How well do first-principles methods describe LiSH (Pmc21)?

Volume. Calculations give 14.18 Å³/atom with PET-OMAD-S+D3(BJ) (machine-learned potential), 15.18 Å³/atom with DFT (PBEsol), 16.13 Å³/atom with AM05, 16.01 Å³/atom with DFT (PBE), 15.3 Å³/atom with WC, 16.15 Å³/atom with SevenNet-0 (machine-learned potential), 14.86 Å³/atom with PBE+D3(BJ), 14.48 Å³/atom with DFT-LDA, 15.71 Å³/atom with r2SCAN meta-GGA, 15.39 Å³/atom with r²SCAN+rVV10 and 16.03 Å³/atom with MACE-MPA-0 (machine-learned potential). Measurements give 15.81 Å³/atom (diffraction).